Compound; Space group; System; Method; Remark; Theoretical energy band gap [eV]; experiment
CsLi3Te2; C2/m; -; HSE; -; 3.35; -
InGaS2; P63mc; -; HSE; -; 1.97; -
GeSbI2; P-3m1; -; HSE06 with spin-orbit coupling; -; 0.55; -
Nb3SeBr7; P3m1; -; HSE; -; 1.56; -
K2CdO2; I4/mmm; -; HSE; -; 3.13; -
Al2CrBO6; P21; -; r2SCAN+U; -; 3.38; -
Sr3VHO4; Pmmm; -; r2SCANh; -; 2.29; -
AcSnN; P21/c; -; r2SCAN+rVV10; -; 0.47; -
NaTaF6; I4/m; -; r2SCAN0; -; 10.06; -
CrH2; Fm-3m; no spin; GGA-PBE; -; 0.00; -
MgS (magnesium sulfide); Cmcm; -; r²SCAN; -; 3.24; -
La2LuFeO6; Cmc21; -; r²SCAN; -; 2.49; -
Tl4PbO3; P3m1; -; HSE; -; 1.00; -
Mg3CuB4; P-6m2; -; r²SCAN; -; 0.00; -
Ba2TaO3N; Cmc21; -; DD-r2SCANH with spin-orbit coupling; -; 2.70; -
ScVH4; P4/mmm; -; HSE; -; 0.00; -
CsBiTiS4; P21; -; HSE; -; 2.83; -
LiAgF6; R-3; -; HSE; -; 3.39; -
ErCl3 (erbium chloride); P63/mcm; -; HSE; 4f levels left out; 4.83; -
ZnAl2Se4 (zinc aluminum selenide); Pm; -; HSEsol; -; 2.09; ZnAl2Se4 (I-4): band gap 3.5 eV (single crystal, 298 K)
tetragonal rubidium hexabromotellurate; I4/m; -; HSE; -; 2.54; Rb2TeBr6 (Fm-3m): optical gap 2.07 eV (powder, UV-visible absorption edge)
SrPtGeSb2; I4mm; -; r2SCANh; -; 0.00; -
CsBaBi; F-43m; -; GGA-PBE; -; 0.50; -
Ba2BiRuO6; R-3; -; r²SCAN; -; 0.88; -
Ag2AuPS4; C2; -; r2SCAN+rVV10; -; 1.57; -
CaCuScS3; P21/m; -; HSEsol; -; 1.32; -
Cs2PtAu2(CN)4; C2/m; -; r2SCANh; -; 3.46; -
TlIrTeBr2; C2/m; -; r2SCAN+rVV10; -; 1.14; -
Co8Pt; P-31m; -; r²SCAN; -; 0.00; -
SrNiGe; Pnma; -; GGA-PBE; -; 0.00; -
Tl2Ag2HfSe4; P42/nnm; -; HSE; -; 1.95; -
NaBeN; P63/mmc; -; DD-RSH-CAM; -; 3.28; -